DFT results

compound  space group  case  method  volume [Å3/atom]  lab value
Ir2ZnGa  Fm-3m  -  hybrid DFT (HSE06)  13.7  -
PdPtB  Pmn21  -  PET-MAD-S 1.6 (machine-learned potential)  13.0  -
BaSrRu2O6  P3m1  -  DFT (PBEsol)  13.9  -
Bi6S2Te7  C2/m  -  r²SCAN+D3(BJ)  33.2  -
C6H12N2O4  P-1  at 1 GPa  HSE06+D3  7.8  C6H12N2O4 (P-1) at ambient pressure: volume = 8.17 Å³/atom (120 K, diffraction)
HfAu5Zn4  P4/mmm  -2% biaxial strain in the (001) plane  DFT (PBEsol)  15.8  -
Fe3CoMnNi  P4mm  -  DFT (PBEsol)  11.0  -
In2Al4As3Sb3  P3m1  -  DFT (PBEsol)  27.6  -
Co2PtSiO4  Fmm2  -  DFT (r2SCAN)  12.0  -
C2H6Br5SeTa  Cmc21  -0.8% biaxial strain in the (100) plane  r²SCAN+D3(BJ)  19.6  -
CoAl6  R-3m  -  DFT (r2SCAN)  14.8  -
HNiS2  Pmn21  -  r²SCAN+rVV10  14.3  -
Te3As4  R-3m  -  r²SCAN+D3(BJ)  25.5  -
PbCu2TiS4  I222  at 3 GPa  DFT (PBEsol)  18.6  -
Si2HCl5  P21/c  at 1 GPa  r²SCAN+D3(BJ)  23.7  -
Nb  -  +1.6% biaxial strain in the (110) plane  HISS+SOC  17.9  unstrained Nb (Im-3m): volume = 17.98 Å³/atom (diffraction)